Compound	Symmetry	Case	Method	Remark	Result	experiment
TiGeSi	C2/c	(001) surface, 4.3 Å film	MACE-MPA-0 (machine-learned potential)	-	surface energy 1.47 J/m2	-
Ga3P2Sb	Imm2	-	RPBE	-	volume 24.7 Å³/atom	-
SnSiO4	Pmmm	-	PBEsol	-	highest zone-centre vibration of the computed cell 900.2 cm⁻¹	-
orthorhombic Sn$_2$Pb$_2$Au	Aea2, #41	-	PBE	-	volume 28.4 Å³/atom	-
trigonal Ga$_3$Pt$_2$	P$\bar{3}$m1, #164	substitutional Sn impurity at the Ga site (11-fold site), 11.1% Sn	PBEsol	-	lattice constant a 4.291 Å; lattice constant c 5.280 Å; mean distance from the doped site to its 11 nearest neighbours 2.910 Å; change in volume per atom 2.986 %	-
orthorhombic Mg$_3$CdS$_2$Se$_2$	Cmm2, #35	-	r2SCAN	-	calculated band gap 2.79 eV	-
ZrCoH3	Cmcm	(100) surface, 3.5 Å film	PBEsol	-	density of states within about 0.2 eV of the Fermi level 0.415 states/eV per atom; spin polarisation near the Fermi level -20.99 %; largest spin moment on one atom 0.895 μB	-
TiN	-	substitutional Sn impurity at the Ti site, 1 in 16	PBE	-	substitution energy 6.52 eV	-
monoclinic NiCoSi$_4$	C2/m, #12	(001) surface, 12.9 Å film	r2SCAN	-	surface energy 1.99 J/m2	-
tetragonal Ga$_2$Sc$_2$Mg	P4/mbm, #127	neutral Mg-on-Sc antisite, 30-atom cell	PBEsol	-	mean outward shift of the defect site's first shell of neighbours 0.018 Å; largest shift of a host atom 0.043 Å	-
RbNa2BO3	Pmmn	H substituting for O (5-fold site), 16.7% H	HSE06+D3(BJ)	doubtful	calculated widest gap near the Fermi level 2.740 eV; net spin moment of the cell 0.000 μB; largest spin moment on one atom 0.000 μB	-
rhombohedral CuIr	R$\bar{3}$m, #166	(11$\bar{2}$0) surface, 8.0 Å film	PBEsol	-	work function 4.72 eV	-
rhombohedral Al$_2$S$_3$	R$\bar{3}$c, #167	(10$\bar{1}$1) surface, 5.0 Å film	PET-OMat-S (machine-learned potential)	-	surface energy 0.35 J/m2	-
monoclinic W$_3$Ge$_2$Si$_4$	C2/m, #12	-	LDA	-	lattice constant a 12.05 Å; lattice constant b 4.556 Å; lattice constant c 4.555 Å; density 10.94 g/cm³; mean distance to the nearest neighbour 2.594 Å; β of the conventional cell 100.9 °	-
BiSbSeTe$_2$	-	ultrathin sheet	PBE+D3	-	calculated widest gap near the Fermi level 0.704 eV; calculated gap between filled and empty levels 0.704 eV	-
rhombohedral PtTe	R$\bar{3}$m, #166	neutral Te-on-Pt antisite, 28-atom cell	PBE	-	mean outward shift of the defect site's first shell of neighbours 0.223 Å; largest shift of a host atom 0.384 Å	-
CsTlClI	P4mm	-	PET-OMat-S (machine-learned potential)	-	shear modulus (Hill average) 3.75 GPa; Young's modulus (Hill average) 9.95 GPa; elastic constant C11 18.69 GPa; elastic constant C12 11.05 GPa; elastic constant C13 3.61 GPa; elastic constant C33 14.82 GPa	-
tetragonal InAgCs$_2$BrCl$_5$	I4mm, #107	-	PBEsol	-	formation energy -1.42 eV/atom	-
monoclinic Ga$_3$In$_3$S$_2$Se$_4$	Cm, #8	-	HSE06@PBE	-	calculated smallest direct gap 1.212 eV	-
trigonal W$_4$S$_3$Se$_5$	P3m1, #156	neutral W vacancy defect (site 2 of 4), 36-atom cell, from the pure elements	PBE+rVV10L	doubtful: it includes the strain energy of another functional's geometry	formation energy 5.12 eV	-
orthorhombic KCsBrI	Pmm2, #25	neutral K vacancy defect, under +1% of biaxial strain in the (100) plane (on the ordered crystal's own axes), 32-atom cell	r2SCAN	-	largest spin moment on one atom 0.083 μB	-
Ni	-	-	r2SCAN+rVV10	-	spin polarisation near the Fermi level -77.05 %; largest spin moment on one atom 0.803 μB	ordered moment 0.6 μB (for Ni, reduced to saturation at 0 K)
orthorhombic Zn$_3$Hg$_2$SeTe$_4$	Imm2, #44	-	LDA	-	shear modulus (Hill average) 19.66 GPa; Young's modulus (Hill average) 52.65 GPa	-
CaY2TeSe3	Pm	-	PBEsol	-	mean distance from Te to its 4 nearest neighbours 3.074 Å; mean distance from Se to its 4 nearest neighbours 2.859 Å	-
trigonal YAuS$_2$	P3m1, #156	(11$\bar{2}$0) surface, 6.6 Å film	revPBE	doubtful: it includes the strain energy of another functional's geometry	surface energy 0.28 J/m2	-
tetragonal SnNa$_4$S$_4$	P$\bar{4}$2$_1$c, #114	(001) surface, 14.0 Å film	HSE06@PBE	-	electron affinity 3.64 eV	-
Mg3SSeTe	P3m1	-	HSE06@PBE	-	calculated smallest direct gap 2.213 eV	-
Ag	-	-	PBE+D3(BJ)	-	density of states within about 0.4 eV of the Fermi level 0.293 states/eV per atom	-
triclinic ZrGe$_2$Si$_3$O$_{12}$	P1, #1	-	PBEsol	-	elastic Debye temperature 313.3 K	-
orthorhombic TiZrO$_4$	Pmma, #51	(100) surface, 7.8 Å film	r2SCAN+rVV10	-	electron affinity 4.12 eV	-
InN	F-43m	(110) surface, 7.1 Å film	revTPSS	-	ionization energy 5.25 eV	-
FeSi-type RuSi	-	-	PBE	-	formation energy -0.61 eV/atom	RuSi (phase not stated): formation enthalpy -67 kJ/mol (298 K)